Calculated properties

HISS+SOC run on Ti5SSe9 (P3m1), on the lattice of Hf5SSe9 finished: calculated lowest direct band-gap energy E_dir = 0.892 eV
HSE run on tetragonal As2 K1 Mg4 P1 (No. 123), pressurized to 2 GPa finished: calculated lowest direct band-gap energy E_dir = 1.769 eV, direction-averaged hole mass mh (harmonic mean) = 0.568 m_e
HSEsol+SOC run on monoclinic C8H8Cl4 (No. 14) finished: calculated lowest direct band-gap energy E_dir = 4.938 eV, direction-averaged hole mass mh (harmonic mean) = 1.819 m_e
WC run on tetragonal ordered Hf0.5Zr0.5GeO4 (No. 111) finished: calculated lowest direct band-gap energy E_dir = 1.045 eV
HSE06+D3 run on monoclinic orthophosphoric acid (No. 8), pressurized to 2 GPa finished: calculated lowest direct band-gap energy E_dir = 8.370 eV
GGA-PBEsol run on BaNb2O6 (Pmma), +1.2% biaxial strain in the (001) plane finished: calculated lowest direct band-gap energy E_dir = 2.449 eV [experiment: unstrained BaNb2O6 (C2221): band gap 3.77 eV (powder, diffuse reflectance)]
r2SCANh run on monoclinic calcium selenite (No. 14), +1.5% biaxial (010) strain at constant perpendicular cell length finished: calculated lowest direct band-gap energy E_dir = 5.766 eV
M08-HX run on tetragonal B1 Na1 Se2 (No. 122), with the lattice vectors of AgBSe2 finished: calculated lowest direct band-gap energy E_dir = 5.413 eV
LAK run on rhombohedral As2 Mg2 O8 Pb1 (No. 148), with the lattice vectors of BaMg2As2O8 finished: calculated lowest direct band-gap energy E_dir = 4.115 eV
DD-r2SCANH run on monoclinic Al1 P1 Rb1 (No. 12) finished: calculated lowest direct band-gap energy E_dir = 1.899 eV
HSE run on rhombohedral Ba2 Bi1 Br1 (No. 166), (0001)-plane biaxial strain: -1% finished: calculated lowest direct band-gap energy E_dir = 1.537 eV, energy relative to the unstrained structure = 0.748 meV/atom, mean in-plane stress (negative in compression) = -0.426 GPa
GGA-PBEsol run on InSc4N5 (I4/m) finished: calculated lowest direct band-gap energy E_dir = 1.435 eV
WC run on rhombohedral Al1 Sb1 Se1 Zn1 (No. 160) finished: calculated lowest direct band-gap energy E_dir = 0.204 eV
PBE0 run on orthorhombic calcium scandium oxide (No. 62), uniaxial [010] strain of +3% finished: calculated lowest direct band-gap energy E_dir = 5.951 eV
M06-SX run on cubic Al5 Cu1 Se8 (No. 216) finished: calculated lowest direct band-gap energy E_dir = 2.061 eV
evGW@r2SCAN run on rhombohedral Al1 In1 O3 (No. 161), (0001)-plane biaxial strain: -1% finished: calculated lowest direct band-gap energy E_dir = 5.058 eV